DFT results

ordered Ge0.125Si0.875 [Pmm2] was studied in PET-OMAD-S (machine-learned potential) (remark: without LO-TO splitting), where its highest zone-center phonon equals 498 cm⁻¹.
Within PBE, WMo [Cmme] (-1% biaxial strain in the (010) plane) is found to have a lattice constant a of 3.137 Å, a lattice constant b of 4.530 Å, a lattice constant c of 8.890 Å, a density of 14.71 g/cm³, a mean distance to the nearest neighbour of 2.714 Å and a shortest distance from Mo to its first shell of neighbours of 2.708 Å.
TaFe2 [Fd-3m] was studied in EAM (force field), where its volume equals 13 Å³ per atom.
Sr2MnReBi4 [I-4m2] was studied in LDA, where its volume equals 27 Å³ per atom.
Within PBEsol, a nanosheet of BiSbS3 (on the lattice of BiSbSe3) (remark: without LO-TO splitting) is found to have a highest zone-center phonon of 252 cm⁻¹.
1T-SnSSe (-0.75% biaxial strain in the (0001) plane) was studied in PBE+D3(BJ), where its computed smallest direct gap equals 1.363 eV.
LuRu2Si2 [I4/mmm] was studied in LDA, where its volume equals 16 Å³ per atom. Experimentally, it has a volume of 16.06 Å³/atom (diffraction).
Within PBE, rocksalt zinc monoselenide is found to have a density of states within about 0.2 eV of the Fermi level of 0.271 states/eV per atom and a mean Fermi velocity of 5.026 10⁵ m/s.
Ba2TiMoO6 [P4/mmm] (-3.6% uniaxial strain along [110], other dimensions held) was studied in PET-MAD-S 1.6 (machine-learned potential), where its energy relative to the unstrained cell equals 17.83 meV/atom and its uniaxial stress, positive in tension equals -12.73 GPa.
GaScAl2O6 [R3] was studied in GW (G₀W₀@PBE), where its computed smallest direct gap equals 6.936 eV.
Within PBE+D3(BJ), ordered In0.5Ga0.5S [P-6m2] (on the lattice of InGaSe2) is found to have an elastic constant C33 of 7.18 GPa, an elastic constant C44 of 5.62 GPa and a Poisson's ratio (Hill average) of 0.131.
PbSi2CGe2 [Imm2] was studied in SevenNet-l3i5 (machine-learned potential) (remark: without LO-TO splitting), where its highest zone-center phonon equals 866 cm⁻¹.
Within SevenNet-l3i5 (machine-learned potential), InAl2As3 [P3m1] (+0.8% uniaxial strain along [0001]) is found to have an energy relative to the unstrained cell of 0.455 meV/atom and a uniaxial stress, positive in tension of 0.705 GPa.
Within rVV10, GeBi3SbTe7 [P3m1] is found to have an elastic constant C13 of 25.19 GPa, an elastic constant C33 of 47.33 GPa, an elastic constant C44 of 28.83 GPa and a Poisson's ratio (Hill average) of 0.247.
Within r2SCAN, Rb3MnF7 [P4/mbm] is found to have a magnetic moment of 0.3 μB per atom.
Within r2SCAN, simple cubic elemental antimony (at 6 GPa) (remark: doubtful: the k-mesh, or the interpolation on it, may be too coarse) is found to have a change in volume of -8.847 %.